Computed values

Formula & Space group & Method & Remark & Formation energy [eV atom⁻¹] & experiment \\
\hline
FePt & Pm-3m & PBEsol & not the ground state & -0.01 & FePt (P4/mmm): formation enthalpy -46 kJ/mol (high-temperature direct synthesis calorimetry) \\
Nb$_{3}$C$_{2}$ & #62 & MACE-MPA-0 (machine-learned potential) & - & -0.36 & - \\
HfSiO4 & Cmmm & MACE-MPA-0+D3(BJ) (machine-learned potential) & - & -3.19 & HfSiO4 (I41/amd): formation enthalpy -2050 kJ/mol (powder, 298 K, drop solution calorimetry) \\
MnGaF5 & Cmcm & PBE+U & - & -2.94 & - \\
Ti$_{2}$TaN$_{3}$ & #71 & SevenNet-l3i5 (machine-learned potential) & - & -1.53 & - \\
LuSBr & #59 & rev-vdW-DF2 & - & -2.16 & - \\
WZrSSe$_{3}$ & #156 & MACE-MPA-0 (machine-learned potential) & doubtful: it includes the strain energy of another functional's geometry & -0.85 & - \\
RuPd$_{2}$Co$_{3}$Si$_{3}$ & #38 & revTPSS & doubtful: it includes the strain energy of another functional's geometry & -0.51 & - \\
NaLaSn$_{2}$O$_{6}$ & #123 & LDA & doubtful: it includes the strain energy of another functional's geometry & -2.42 & - \\
CoPt$_{2}$NiGe$_{4}$ & #6 & r2SCAN & - & -0.36 & - \\
Mg$_{2}$SbSe$_{2}$ & #194 & r2SCAN+D4 & - & -0.55 & - \\
Pb$_{3}$HgS$_{3}$Se & #6 & PBEsol & - & -0.33 & - \\
Li$_{3}$Al$_{2}$Sb$_{2}$ & #12 & LAK & doubtful: it includes the strain energy of another functional's geometry & -0.02 & - \\
In$_{3}$AlGa$_{2}$S$_{3}$Se$_{3}$ & #8 & r2SCAN & doubtful: it includes the strain energy of another functional's geometry & -0.71 & - \\
TaVSi & #62 & PBE & - & -0.62 & - \\
Ca3CdCu2O6 & P2/m & LDA & - & -2.14 & - \\
antiperovskite Mn$_{3}$GaC & - & PBEsol & - & -0.17 & - \\
HfTi5N6 & P-1 & MACE-MPA-0 (machine-learned potential) & - & -1.78 & - \\
zinc-blende CdTe & #216 & PBE & - & -0.35 & formation enthalpy -92.5 kJ/mol (single crystal, 298 K) \\
Ni$_{2}$CuSn & #221 & PET-OMat-S (machine-learned potential) & - & -0.03 & - \\
HgGeF$_{6}$ & #123 & r2SCAN+D3(BJ) & - & -1.93 & - \\
InGaNAs & #160 & SevenNet-0 (machine-learned potential) & - & 0.07 & - \\
GaAl$_{3}$N$_{4}$ & #156 & SevenNet-0 (machine-learned potential) & - & -1.22 & - \\
willemite-II Si$_{3}$N$_{4}$ & - & PBE & doubtful: it includes the strain energy of another functional's geometry & -0.99 & Si3N4 (β, P63): formation enthalpy -827.8 kJ/mol \\
NiZnGeO$_{4}$ & #62 & PBE+U & - & -1.76 & - \\
W$_{2}$Mo$_{2}$SeTe$_{7}$ & #6 & PET-MAD-S 1.6 (machine-learned potential) & doubtful: it includes the strain energy of another functional's geometry & -0.25 & - \\
NbV$_{2}$MoSe$_{6}$ & #146 & SCAN & doubtful: it includes the strain energy of another functional's geometry & -0.71 & - \\
BaSrHgAs2 & P3m1 & LDA & doubtful: it includes the strain energy of another functional's geometry & -0.96 & - \\
RuWCN & #187 & PBEsol & - & 0.24 & - \\
SmPtNiSi$_{2}$ & #107 & PBEsol & - & -0.85 & - \\
half-Heusler TiRuSb & - & AM05 & - & -0.37 & - \\
Be$_{4}$TeO$_{7}$ & #216 & r2SCAN & - & -2.41 & - \\